Cu2ZnO4 [I41/a], -0.5% biaxial strain in the (110) plane by PBEsol → V/N 10.2 Å3/atom
Ga2AlN3 [P3m1] by HSE06 → computed direct band gap 3.656 eV [experimental value: Ga2AlN3 (alloy, P63mc): band gap 4.09 eV (film, photoluminescence peak)]